Simulation summary

rutile stannic oxide (No. 136), +2% biaxial strain in the (001) plane / MACE-MPA-0 (machine-learned potential) / volume 13 Å³/atom; vs experimental value: unstrained SnO2 (P42/mnm): volume = 11.91 Å³/atom (diffraction)
CaF2-type nickel disilicide, +0.75% biaxial strain in the (001) plane / r2SCAN / volume 13 Å³/atom; vs experimental value: unstrained NiSi2 (Fm-3m): volume = 13.17 Å³/atom (diffraction)